rSCAN gives zinc-blende GaN (space group F-43m) a calculated largest gap near E$_F$ of 2.355 eV and a calculated energy separation between the highest filled and lowest empty states of 2.355 eV. Experiment gives GaN (F-43m) a band gap of 3.3 eV (cubic).

DFT (r2SCAN) gives a (001) thin film of NiSi (about 11 Å thick, with Ge for the outermost Si) an E$_{vac}$ − E$_F$ of 4.63 eV.

PET-OMat-S (machine-learned potential) gives neutral As$_\text{Ga}$ (site 4 of 4) in ordered GaAs$_{0.25}$Sb$_{0.75}$ (space group P3m1, no. 156) (32-atom cell, from the pure elements) an energy of formation of 1.27 eV.

DFT (r2SCAN) gives neutral Vac$_\text{Pt}$ in BaPtSi$_3$ (space group I4mm, no. 107) (25-atom cell, from the pure elements) an energy of formation of 3.38 eV.

DFT-PBE gives a (010)-oriented Al$_5$Cu$_3$Ir surface (space group Imm2, no. 44) (6.5 Å film) (remark: doubtful: the k-mesh, or the interpolation on it, may be too coarse) a mean density of states in a window of roughly ±0.2 eV centred on E$_F$ of 0.335 states/eV per atom.

DFT-PBE gives Sn-site vanadium in Ge$_3$Si$_2$Sn (space group P3m1, no. 156) (1 in 4) a mean density of states in a window of roughly ±0.4 eV centred on E$_F$ of 0.187 states/eV per atom, a spin polarisation of the electronic states near the Fermi level of 42.53 %, a total spin magnetic moment of the cell of 1.154 μB and a maximum local spin moment of 1.422 μB.

DFT (r2SCAN) gives the (0001) surface of Li3Ga2 (space group R-3m) (13.8 Å film) a mean density of states in a window of roughly ±0.2 eV centred on E$_F$ of 0.385 states/eV per atom.

r2SCAN+D3(BJ) gives Cd$_\text{Al}$ (site 2 of 3) in ordered Ga$_{0.625}$Al$_{0.375}$Se (space group P3m1, no. 156) (1 in 12) a lattice constant a of 3.767 angstrom, a c-axis lattice parameter of 32.20 angstrom, an average distance from the dopant site to its 4 nearest neighbors of 2.599 angstrom and an atomic volume change ΔΩ/Ω$_0$ of 0.327 %.

DFT (LDA) predicts that a sheet of VAsBr (space group P3m1) (1 layer) has a mean density of states in a window of roughly ±0.2 eV centred on E$_F$ of 0.979 states/eV per atom, a spin polarisation of the electronic states near the Fermi level of 81.61 % and a maximum local spin moment of 1.043 μB.

TPSS predicts that a (001) thin film of ordered Zr$_{0.5}$Ti$_{0.5}$O$_2$ (about 8 Å thick ({001} on the underlying tetragonal axes), with S for the outermost O) has an IP of 6.89 eV.

DFT-PBEsol gives S substituting for N (site 1 of 3) in TaNb4N5 (space group P-6m2) (1 in 20) a mean density of states in a window of roughly ±0.4 eV centred on E$_F$ of 0.112 states/eV per atom.

DFT-PBEsol gives neutral Vac$_\text{Mo}$ in ordered W$_{0.75}$Mo$_{0.25}$B$_2$ (space group P3m1, no. 156) (48-atom cell, from the pure elements) an energy of formation of 3.15 eV.

DFT-PBEsol gives the (10-10) surface of hcp Ru (space group P63/mmc) (9.4 Å film) an E$_{vac}$ − E$_F$ of 4.62 eV. Measurements on it find a work function of 4.6 eV (single crystal, (10-10) face, recommended from several methods).

DFT-PBE gives Al substituting for Si in willemite-II Si3N4 (space group I-43d) (8.33% Al) a lattice constant a of 6.541 angstrom, an average distance from the dopant site to its 4 nearest neighbors of 1.873 angstrom and an atomic volume change ΔΩ/Ω$_0$ of 1.527 %.

hybrid DFT (HSE06) gives a 2D sheet of PtS$_2$ (space group P$\bar{3}$m1, no. 164) (4 layers) a conduction band minimum below the vacuum level of 4.81 eV.

DFT-PBE gives C11b CuHf$_2$ a lattice constant a of 3.179 angstrom and a c-axis lattice parameter of 11.17 angstrom. Experiment gives it a = 3.164, c = 11.153 Å (C11b).

optB88-vdW gives ordered Ge$_{0.125}$Si$_{0.875}$ (space group R3m, no. 160) a calculated largest gap near E$_F$ of 0.725 eV and a calculated energy separation between the highest filled and lowest empty states of 0.725 eV.

DFT-PBEsol gives a (110)-oriented PtSiV surface (space group F$\bar{4}$3m, no. 216) (10.2 Å film) (remark: doubtful) a mean density of states in a window of roughly ±0.2 eV centred on E$_F$ of 0.784 states/eV per atom, a spin polarisation of the electronic states near the Fermi level of 6.34 % and a maximum local spin moment of 1.559 μB.

DFT-PBEsol predicts that Mg$_\text{Li}$ in HLi (space group R$\bar{3}$m, no. 166) (under -2.4% of biaxial strain in the (111) plane, 1 in 27) (remark: doubtful) has a c-axis lattice parameter of 7.005 angstrom.

DFT-PBEsol predicts that a (100)-oriented Li$_2$Sn$_5$ surface (space group P4/mbm, no. 127) (5.1 Å film) has an E$_{vac}$ − E$_F$ of 3.80 eV.

DFT-PBE gives a (0001)-oriented alpha-quartz O$_2$Si surface (9.1 Å film) an IP of 8.36 eV. As measured, O2Si (amorphous) has an ionisation energy of 9.4 eV.

DFT-PBEsol gives a (100)-oriented O$_4$TiW surface (space group I$\bar{4}$m2, no. 119) (3.9 Å film) a mean density of states in a window of roughly ±0.2 eV centred on E$_F$ of 0.496 states/eV per atom.

DFT (r2SCAN) gives a (001)-oriented AgCuSn surface (space group I4/mmm, no. 139) (19.9 Å film) (remark: doubtful) a mean density of states in a window of roughly ±0.2 eV centred on E$_F$ of 0.349 states/eV per atom.

PET-OMAD-S (machine-learned potential) gives Au$_2$CdHfSn$_2$ (space group R3m, no. 160) an elastic stiffness coefficient c$_{44}$ of 21.51 GPa.

DFT-PBEsol gives C11b NbSi$_2$ (space group I4/mmm, no. 139) a mean density of states in a window of roughly ±0.2 eV centred on E$_F$ of 0.314 states/eV per atom and a mean carrier speed at the Fermi energy of 6.778 10⁵ m/s.

PBEsol+D3 gives C$_7$NSi$_8$ (space group P$\bar{4}$m2, no. 115) (far pair) a calculated largest gap near E$_F$ of 0.819 eV and a calculated energy separation between the highest filled and lowest empty states of 0.000 eV.

DFT-PBEsol gives ordered Sc$_{0.6}$Al$_{0.4}$N (space group C2/m, no. 12) a volume per atom of 10.1 Å³/atom.

PBE+D3(BJ) predicts that a (110)-oriented zinc-blende CdO surface (7.3 Å film) has a conduction band minimum below the vacuum level of 5.02 eV.

DFT-PBE gives the (010) surface of Na2PtO2 (space group Immm) (7.0 Å film) a surface formation energy of 0.69 J m-2.

DFT (r2SCAN) predicts that the (010) surface of Fe5Co (space group Cmmm) (6.0 Å film) has a magnetic moment of 2.65 μB/atom.

DFT-PBE predicts that Hg$_\text{Ga}$ in ordered Ga$_{0.25}$Al$_{0.75}$P$_{0.75}$As$_{0.25}$ (space group Pmm2, no. 25) (1 in 4) has a substitution energy of 2.03 eV.

DFT-PBE gives fcc Pt a volume per atom of 15.6 Å³/atom. Measurements on Pt (Fm-3m) find a volume of 15.09 Å³/atom (diffraction).